Computed values

[PET-OMat-S (machine-learned potential)] Al3 Fe4 Ge1 (space group P4/mmm): arithmetic mean of the Voigt and Reuss shear moduli = 86.24 GPa, Young's modulus (Voigt–Reuss–Hill average) = 220.6 GPa, C11 = 240.8 GPa, C12 = 128.9 GPa, C13 = 128.4 GPa, C33 = 244.1 GPa
[rev-vdW-DF2] ordered Sr2AsCl0.5Br0.5 (space group P2/m): mh* (harmonic average over directions) = 0.560 m₀
[PET-OMAD-S (machine-learned potential)] ordered Cs0.5K0.5RbTe (space group P-3m1) (remark: without LO-TO splitting): highest-frequency Γ mode without LO–TO splitting = 109 1/cm
[HSE06 hybrid DFT] Au1 Cl1 Rb2 (space group Cmcm) (remark: without LO-TO splitting): highest-frequency Γ mode without LO–TO splitting = 143 1/cm
[DFT (PBEsol)] Mn4Ni4BiSb3 (space group P-43m): B0 = 123 GPa
[r2SCAN meta-GGA] SnGeSi2O8 (space group Cmmm): unit-cell edge length a = 6.128 Å, cell parameter along the b axis = 6.286 Å, unit-cell edge length c = 5.738 Å, volumetric mass density = 5.641 g/cm³, avg. NN distance rNN = 1.820 Å
[MEAM (force field)] CrMn2Ni (space group Fm-3m), +3.6% biaxial strain in the (001) plane: lowest zone-center optical phonon frequency (negative if imaginary) = 117.8 1/cm
[HISS] Cu1 Ge2 Mn1 Y1 (space group I-4m2): density of states within about 0.2 eV of the Fermi energy = 0.303 states/eV per atom, DOS spin polarization near EF = -49.37 %, arithmetic mean of the Voigt and Reuss shear moduli = 52.84 GPa, Young's modulus (Voigt–Reuss–Hill average) = 132.7 GPa, C11 = 164.0 GPa, C12 = 44.23 GPa
[PBEsol+DMFT] Nb1 S6 Sn2 (space group R-3): largest paramagnetic-state d-shell local moment at long times = 0.196 μB, instantaneous d-shell moment (maximum over sites) = 1.659 μB, quasiparticle mass enhancement factor m*/mb = 1.125
[PET-OMat-S (machine-learned potential)] L12-ordered Ni3Co, (001) plane strained biaxially by +2.4%, remaining dimensions unchanged (remark: without LO-TO splitting): highest-frequency Γ mode without LO–TO splitting = 249 1/cm
[rev-vdW-DF2] Al1 B1 Ga2 Sb4 (space group P3m1), ε_biax = -1% in the (0001) plane: density of states within about 0.2 eV of the Fermi energy = 0.047 states/eV per atom, ΔE vs. the undeformed cell = 2.027 meV/atom, mean in-plane stress σ∥ (positive = tensile) = -1.240 GPa
[DFT (PBEsol)] ordered SrSn2Te2.5S0.5 (space group C2/m) (remark: without LO-TO splitting): highest-frequency Γ mode without LO–TO splitting = 222 1/cm
[r2SCAN+D4] ordered AgIn0.5Al0.5Se0.5S1.5 (space group P1) (remark: doubtful: it includes the strain energy of another functional's geometry): formation enthalpy = -0.75 eV atom⁻¹
[PET-MAD-S 1.6 (machine-learned potential)] As2 Ga2 In5 P5 (space group R3m), ε_biax = +0.75% in the (0001) plane (remark: without LO-TO splitting): highest-frequency Γ mode without LO–TO splitting = 358 1/cm
[Stillinger-Weber (force field)] Cd6 S3 Se1 Te2 (space group C2) (remark: without LO-TO splitting): highest-frequency Γ mode without LO–TO splitting = 366 1/cm
[HSE06 hybrid DFT] Au1 Br3 Cl1 K2 (space group Amm2): B0 = 11 GPa
[DFT (PBEsol)] LuAuGe (space group P63mc), -2% uniaxial strain along [1-100]: unit-cell edge length a = 4.328 Å, unit-cell edge length c = 7.054 Å, volumetric mass density = 12.71 g/cm³, avg. NN distance rNN = 2.686 Å, shortest Lu–neighbor distance in the first coordination shell = 2.887 Å, largest Lu–ligand distance in the first coordination shell = 3.528 Å [lab value: unstrained LuAuGe (P63mc): a = 4.377, c = 7.117 Å (single crystal, 295 K, single-crystal X-ray diffraction)]
[HSE06 hybrid DFT] Ga4NPAs2 (space group P-42m) (remark: doubtful): theoretical Eg (direct) = 0.406 eV
[r2SCAN meta-GGA] ordered Ir2Ge0.5Si0.5 (space group P4mm): volumetric mass density = 16.35 g/cm³, avg. NN distance rNN = 2.350 Å, unit-cell edge length a = 3.830 Å, unit-cell edge length c = 6.021 Å, d_avg (Ir site to first-shell neighbours) = 2.687 Å
[r2SCAN+SOC] Mn3Co (space group Pm-3m) (remark: doubtful: a missing or small moment may come from starting with too little spin, or none): density of states within about 0.2 eV of the Fermi energy = 1.299 states/eV per atom
[LC-ωPBE] ordered Mg0.75Zn0.25O (space group Pmm2): theoretical Eg (direct) = 9.938 eV
[r2SCAN meta-GGA] delafossite CuAlO2 (space group R-3m), ε_biax = -3% in the (11-20) plane (remark: without LO-TO splitting): highest-frequency Γ mode without LO–TO splitting = 846 1/cm [lab value: unstrained CuAlO2 (rhombohedral delafossite, R-3m): highest zone-centre phonon 767.2 cm⁻¹ (Raman spectroscopy)]
[DFT (PBEsol)] Co1 Mn1 (space group Pm-3m), ε_biax = +2.4% in the (110) plane: density of states within about 0.2 eV of the Fermi energy = 0.908 states/eV per atom, Fermi velocity averaged over the Fermi surface = 3.095 10⁵ m/s, DOS spin polarization near EF = 82.52 %, largest atomic spin magnetic moment = 2.764 μB, ΔE vs. the undeformed cell = 16.15 meV/atom, mean in-plane stress σ∥ (positive = tensile) = 9.228 GPa
[r2SCAN+D4] NaO2Cl (space group Cmcm): lowest zone-center optical phonon frequency (negative if imaginary) = -80.81 1/cm, ε∞ (isotropic average) = 2.624, n_avg (long-wavelength limit, mean over directions) = 1.620